Simulation summary

Calculations on BaLa2Fe (space group R-3m) with GGA-PBEsol yield a calculated density of 5.756 g/cm^3, a mean distance to the closest neighbouring atom of 3.042 Å, a lattice parameter along the a axis of 4.014 Å, a c-axis lattice parameter of 29.20 Å and an average Fe-site bond length (6 nearest neighbors) of 2.718 Å. With PBEsol+DMFT, we obtain for MnCo4Ga3 intermetallic (space group Pmmm) (+2.4% biaxial strain in the (100) plane, other dimensions held) a maximum long-time d-shell magnetic moment in the paramagnetic phase of 3.484 μ_B and a largest instantaneous d-electron local moment of 3.658 μ_B. With PET-OMat-S (machine-learned potential), we obtain for Sc2ZnGeN4 (space group I-42m) (remark: without LO-TO splitting) a highest optical phonon frequency at Γ of 677 cm^-1. Calculations on YHCl2 (space group P63/mmc) (+0.5% uniaxial strain along [1-100]) with r2SCAN+D3(BJ) yield a harmonic average of the effective mass of holes over crystal directions of 2.044 m_e, an energy relative to the unstrained structure of 0.165 meV/atom and a stress along the uniaxial loading direction (positive for tension) of 0.538 GPa. Calculations on Sr4N2FI (space group R-3m) with AM05 yield a theoretical direct band gap of 1.727 eV. With HSE06, we obtain for IrAsS (space group Pmn21) a theoretical band gap of 1.72 eV. Calculations on BaPtHgGa2 (space group I-4m2) with r2SCAN+rVV10 yield a theoretical band gap of 0.00 eV. Calculations on La2Au4Zn2AlGa (space group C222) (+3.6% shear strain between [100] and [010]) with r²SCAN yield a mean distance to the closest neighbouring atom of 2.719 Å and a longest center-to-vertex distance in the La coordination polyhedron of 3.572 Å. Calculations on PbSi4O9 (space group C2) with HSE06 yield a lattice parameter along the a axis of 7.057 Å, a b of 11.11 Å, a c-axis lattice parameter of 4.355 Å, a calculated density of 4.939 g/cm^3, a mean distance to the closest neighbouring atom of 1.690 Å and a β angle of the conventional unit cell of 114.1 °. With r²SCAN, we obtain for MnN (manganese nitride) (space group I4/mmm) (+2% biaxial strain in the (001) plane) a net magnetic moment μ of 0.00 μB/atom. With rigid-ion Morse (force field), we obtain for BaSrO2 (space group P4/mmm) a modulus of rigidity (Hill average) of 33.67 GPa, a Hill Young's modulus E_H of 85.86 GPa, an elastic modulus C11 of 106.1 GPa, an elastic modulus C12 of 63.16 GPa, an elastic modulus C13 of 21.49 GPa and an elastic modulus C33 of 147.9 GPa. With r2SCANh, we obtain for GaInAl2Se2S2 (space group P1) (remark: doubtful: it includes the strain energy of another functional's geometry) an energy difference ΔE with respect to the Cm arrangement having 0% dissimilar-atom pairs of -7.958 meV/atom. Calculations on Sc4AgNi2Cd intermetallic (space group R-3m) (on the lattice of Sc4AgNi2Zn) with r²SCAN yield an elastic modulus C33 of 170.9 GPa, an elastic modulus C44 of 33.83 GPa, a Voigt-Reuss-Hill Poisson ratio ν_VRH of 0.362, a longitudinal wave velocity of the polycrystalline aggregate of 5.173 km s⁻¹, a transverse sound velocity v_t of the polycrystalline aggregate of 2.402 km s⁻¹ and a Debye temperature Θ_D from the average sound velocity of 310.9 K. With LDA, we obtain for cubic perovskite TiBaO3 (at 4 GPa) (remark: doubtful) a harmonic average of the effective mass of holes over crystal directions of 1.098 m_e. With GGA-PBEsol, we obtain for W4Ge3Si5 (space group Cm) (+3.6% biaxial strain in the (010) plane, other dimensions held) a N(E) within ~0.4 eV of E_F of 0.229 states/eV per atom, an energy relative to the unstrained structure of 57.25 meV/atom and an avg. in-plane stress (+ = tension) of 16.47 GPa. With r²SCAN, we obtain for SnGe3Pb6 (space group I-4m2) (-1.5% biaxial strain in the (001) plane) a N(E) within ~0.2 eV of E_F of 0.178 states/eV per atom, an energy relative to the unstrained structure of 2.663 meV/atom and an avg. in-plane stress (+ = tension) of -0.747 GPa. With PET-OMat-S (machine-learned potential), we obtain for indium β-alumina (Al11InO17) (+1% biaxial strain in the (10-10) plane) an average volume per atom of 11.2 Å^3/atom. Calculations on Ag2AlGaO4 (silver aluminum gallium oxide) (space group P2/m) with HSE06 yield a calculated density of 6.775 g/cm^3, a mean distance to the closest neighbouring atom of 1.976 Å, a lattice parameter along the a axis of 5.104 Å, a b of 2.941 Å, a c-axis lattice parameter of 6.377 Å and a β angle of the conventional unit cell of 105.5 °. With PBEsol+DMFT, we obtain for MnPd8 intermetallic (space group I4/mmm) a maximum long-time d-shell magnetic moment in the paramagnetic phase of 4.178 μ_B and a largest instantaneous d-electron local moment of 4.248 μ_B. Calculations on MgAg2C2O6 (space group R-3) (on the lattice of Na2MgC2O6) with r²SCAN yield a mean distance to the closest neighbouring atom of 1.545 Å and an average Ag-site bond length (6 nearest neighbors) of 2.482 Å. Calculations on C22H15Cl2O6P (space group P1) with SevenNet-0+D3(BJ) (machine-learned potential) yield an E_f of -0.33 eV per atom. With GGA-PBEsol, we obtain for Zn2Na2AsP (space group P-4m2) a lattice parameter along the a axis of 4.344 Å, a c-axis lattice parameter of 6.145 Å, a calculated density of 4.047 g/cm^3 and a mean distance to the closest neighbouring atom of 2.649 Å. With r²SCAN, we obtain for Ba4AsTe3 (space group Pm-3m) a Voigt-Reuss-Hill Poisson ratio ν_VRH of 0.280, a longitudinal wave velocity of the polycrystalline aggregate of 3.279 km s⁻¹, a transverse sound velocity v_t of the polycrystalline aggregate of 1.812 km s⁻¹ and a Debye temperature Θ_D from the average sound velocity of 172.1 K. Experiment gives unstrained TmMn2Ge2 (I4/mmm) an ordered moment of 6.63 μB (polycrystal, for Tm, 2 K, neutron powder diffraction). With GGA-PBEsol, we obtain for TmMn2Ge2 (thulium manganese germanide) (space group I4/mmm) (-1.5% biaxial strain in the (110) plane) a spin polarization P close to the Fermi level of -79.22 %, a largest single-site spin moment (m_max) of 1.957 μ_B, an energy relative to the unstrained structure of 5.448 meV/atom and an avg. in-plane stress (+ = tension) of -4.038 GPa. Calculations on Cr2AgS4 (chromium silver sulfide) (space group Fd-3m) (spins tetrahedral) with HSE06 yield a largest single-site spin moment (m_max) of 2.910 μ_B. Calculations on NaSrSb (space group P63/mmc) with GGA-PBEsol yield a bulk modulus K of 30 GPa. With r²SCAN, we obtain for Pd5Si3 (palladium silicide) (space group Cmmm) an average volume per atom of 14.2 Å^3/atom. With N12-SX, we obtain for Tl2Al3P3S3 (space group Pmm2) a theoretical direct band gap of 1.743 eV. Calculations on NaAlS2 (space group I-42d) with LDA (remark: doubtful: it includes the strain energy of another functional's geometry) yield an E_f of -1.30 eV per atom. Calculations on ZrHfS3Se (space group Pm) with rev-vdW-DF2 yield a modulus of rigidity (Hill average) of 25.53 GPa, a Hill Young's modulus E_H of 62.04 GPa and a Voigt-Reuss-Hill Poisson ratio ν_VRH of 0.215. With GGA-PBEsol, we obtain for Mn6ZnSnN2 (manganese zinc tin nitride) (space group P4/mmm) (+2% uniaxial strain along [100]) a N(E) within ~0.2 eV of E_F of 0.777 states/eV per atom, a spin polarization P close to the Fermi level of -27.32 %, a largest single-site spin moment (m_max) of 1.096 μ_B, an energy relative to the unstrained structure of 5.184 meV/atom and a stress along the uniaxial loading direction (positive for tension) of 7.433 GPa. With GGA-PBEsol, we obtain for AgHg2GaTe4 (silver mercury gallium telluride) (space group I-4) a modulus of rigidity (Hill average) of 15.67 GPa, a Hill Young's modulus E_H of 42.16 GPa, an elastic modulus C11 of 58.08 GPa, an elastic modulus C12 of 38.79 GPa, an elastic modulus C13 of 39.28 GPa and an elastic modulus C33 of 57.54 GPa.